Simulation summary

| Compound | Symmetry | System | Functional | Result | experimental value |
|---|---|---|---|---|---|
| ZrTiN2O | #8 | +0.8% strain applied along the [100] axis | DFT (PBEsol) | atomic volume 11 Å³ per atom | - |
| CuAu-ordered Al0.5In0.5As | #115 | +2.4% biaxial strain in (001), no Poisson relaxation | MACE-MPA-0 (machine-learned potential) | strain energy 12.19 meV per atom; mean in-plane stress σ_∥ (positive = tensile) 2.930 GPa | - |
| VW4Ge3Si7 | #8 | ε_biax = -3.6% in the (100) plane | DFT (PBEsol) | atomic volume 13 Å³ per atom | - |
| indium aluminum gallium nitride (In2AlGaN4) | #8 | ε_biax = +0.5% in the (100) plane | DFT (PBEsol) | atomic volume 13 Å³ per atom | - |
| NaLiSb2F12 | #166 | +1.6% biaxial strain in (10-10), no Poisson relaxation | DFT (PBE) | mean NN distance 1.956 Å; distance from sodium to the closest atom in its first coordination shell 2.330 Å; longest Na bond length in the first coordination shell 2.343 Å | - |
| thallium lithium indium chloride (Tl2LiInCl6) | #164 | 2 GPa | DFT (PBE) | computed VBM–CBM gap 3.3 eV | - |
| Co-Ag-Ir compound Co5Ag6Ir | #156 | - | PET-OMat-S (machine-learned potential) | incompressibility 133 GPa | - |
| spinel Co3O4 | - | - | WC | largest local spin magnetic moment μ_spin 2.224 μB | ordered moment = 3.02 μB (normal spinel, for Co) |